{"compound": "BN", "space_group": "F-43m", "system": "+2% uniaxial strain along [001], other dimensions held", "expt.": "unstrained BN (zinc blende (cubic), F-43m): highest zone-centre phonon = 1056 cm⁻¹ (Raman scattering)", "method": "PBEsol", "remark": "without LO-TO splitting", "ω_max(Γ) [cm-1]": 1026}
{"compound": "MoSi", "space_group": "P4/nmm", "method": "HSE06", "remark": "without LO-TO splitting", "ω_max(Γ) [cm-1]": 399}
{"compound": "MgIn2SnAs4", "space_group": "I-42m", "system": "at 0.5 GPa", "method": "HSE06", "remark": "without LO-TO splitting", "ω_max(Γ) [cm-1]": 293}
{"compound": "CoSr2I6", "space_group": "C2/m", "method": "rVV10", "remark": "without LO-TO splitting", "ω_max(Γ) [cm-1]": 198}
{"compound": "SnC", "space_group": "Imm2", "method": "PET-MAD-S 1.6 (machine-learned potential)", "remark": "without LO-TO splitting", "ω_max(Γ) [cm-1]": 939}
{"compound": "BeHg3TeS3", "space_group": "R3m", "method": "MACE-MPA-0 (machine-learned potential)", "remark": "without LO-TO splitting", "ω_max(Γ) [cm-1]": 442}
{"compound": "MgCdZn2S4", "space_group": "P-42m", "system": "-1% biaxial strain in the (001) plane", "method": "HSE06", "remark": "without LO-TO splitting", "ω_max(Γ) [cm-1]": 358}
{"compound": "TaCo2P2", "space_group": "P-3m1", "method": "r2SCAN", "remark": "without LO-TO splitting", "ω_max(Γ) [cm-1]": 440}
{"compound": "ordered Mg0.8Zn0.2Se", "space_group": "R3m", "method": "HSE06", "remark": "without LO-TO splitting", "ω_max(Γ) [cm-1]": 334}
{"compound": "YCuP", "space_group": "P-6m2", "method": "HSE06", "remark": "without LO-TO splitting", "ω_max(Γ) [cm-1]": 346}
{"compound": "CaAg4P2", "space_group": "Cmmm", "system": "at 5 GPa", "method": "HSE06", "remark": "without LO-TO splitting", "ω_max(Γ) [cm-1]": 460}
{"compound": "cubic TiS2", "space_group": "Fd-3m", "system": "-2.25% biaxial strain in the (110) plane", "method": "r2SCAN", "remark": "without LO-TO splitting", "ω_max(Γ) [cm-1]": 395}